Simulation summary

[PBEsol+U] AgMnInTe₃ (Cm), up-up-down spin configuration: maximum atom-resolved spin moment = 4.486 μB, energy relative to the ferromagnetically initialized state = -8.119 meV per Mn atom
[SevenNet-l3i5+D3(BJ) (machine-learned potential)] C20H10I8O4 (P-1): G_VRH = 4.66 GPa, polycrystalline Young's modulus (Hill) = 12.43 GPa, Poisson's ratio (Voigt–Reuss–Hill average) = 0.335, longitudinal sound velocity v_l (polycrystalline) = 2.397 km s⁻¹, transverse acoustic velocity v_T in polycrystalline form = 1.194 km s⁻¹, Debye characteristic temperature from elastic data = 158.0 K
[r2SCAN] Ag₂CdSiS₄ (I-42m): elastic stiffness coefficient c13 = 55.08 GPa, elastic stiffness coefficient c33 = 80.30 GPa, elastic stiffness coefficient c44 = 19.41 GPa, Poisson's ratio (Voigt–Reuss–Hill average) = 0.380, longitudinal sound velocity v_l (polycrystalline) = 4.377 km s⁻¹, transverse acoustic velocity v_T in polycrystalline form = 1.928 km s⁻¹
[r2SCAN+D3(BJ)] beta-TeO2 (Pbca), -1.6% uniaxial strain along [001]: volume = 15.1 Å³ per atom; vs expt.: unstrained TeO2 (Pbca): volume = 15.36 Å³/atom (diffraction)